Computed values

When Mg2Hf5Zr3Zn2 (Imm2) is calculated with vdW-DF2, the formation energy is -0.1 eV/atom. We ran r2SCAN+D3(BJ)-ATM on CsRb₂ScP₂O₈ (P3̄m1) and found that its volume is 15 Å³/atom. When CdZn₂Te₃ (P3m1) (at 1.5 GPa) is calculated with GGA-PBEsol, the volume is 29 Å³/atom. When InSbF₆ (C2/m) (+1.5% [100]/[010] shear strain) is calculated with r2SCAN+D3(BJ)-ATM, the mean electronic relative permittivity is 2.594 and the long-wavelength refractive index (mean over directions) is 1.611. When kotulskite (palladium monotelluride) (under uniaxial strain of +2.4% in the [11̄00] direction) is calculated with v2-sregTM (remark: doubtful), the mean Fermi velocity is 5.534 10⁵ m/s. We ran GGA-PBEsol on MgCdZn₂Te₄ (R3m) (remark: doubtful) and found that its mean electronic relative permittivity is 8.110 and its long-wavelength refractive index (mean over directions) is 2.848. We ran GGA-PBEsol on Sc2AlN3 (Pmmm) (remark: doubtful: the gap is so narrow that the bands may be inverted) and found that its hole mass (harmonic mean over directions) is 0.286 m_e. We ran HSE on Ta2MoGa (P4/mmm) (remark: without LO-TO splitting) and found that its highest zone-center phonon is 251 cm-1. When ScAlIn (F-43m) is calculated with HSE12s, the bulk modulus is 64 GPa. We ran PET-MAD-S 1.6+D3(BJ) (machine-learned potential) on PtCl3I (C2/m) (+2.4% biaxial strain in the (001) plane, other dimensions held) (remark: doubtful) and found that its energy relative to the unstrained cell is 6.515 meV/atom and its mean in-plane stress, positive in tension is 1.675 GPa. When CuCd₂InSe₄ (Cm) ((010)-plane biaxial strain: +2%, cell clamped out of plane) is calculated with HSE, the computed smallest direct gap is 0.576 eV. When unstrained CuCd2InSe4 (alloy, F-43m) is measured, the band gap is 1.05 eV. When AgBiF4 (I41/amd) (+1.6% biaxial strain in the (001) plane) is calculated with r²SCAN, the lowest optical phonon at the zone centre (negative if imaginary) is 48.14 cm⁻¹. We ran PET-OMat-S (machine-learned potential) on zinc-blende cadmium(II) selenide (F4̄3m) (remark: without LO-TO splitting) and found that its highest zone-center phonon is 155 cm-1. In the lab, CdSe (F-43m) shows a zone-centre TO phonon of 169 cm⁻¹ (zincblende, 300 K). We ran r²SCAN on CoPdNi₂ (R3m) ((0001)-plane biaxial strain: +1.2%) and found that its volume is 12 Å³/atom. When Ba2MnZn2As2O2 (I4/mmm) (-0.5% biaxial strain in the (001) plane) is calculated with HSE, the computed band gap is 0.0 eV. We ran r²SCAN on Y₂Pt₃CuAl₂ (P3m1) and found that its density of states within about 0.2 eV of the Fermi level is 0.505 states/eV per atom.